DFT results

- RbInS2 (C2/c): rev-vdW-DF2 lattice parameter a 11.121 Å, b lattice parameter 11.121 Å, c 15.642 Å, lattice angle β 100.27 deg [expt.: a = 11.065, b = 11.064, c = 15.58 Å (single crystal, 153 K, single-crystal X-ray diffraction, on the paper's own axes)]
- antifluorite diberyllium boride: rVV10 lattice parameter a 4.565 Å [expt.: a = 4.661 Å (fluorite type)]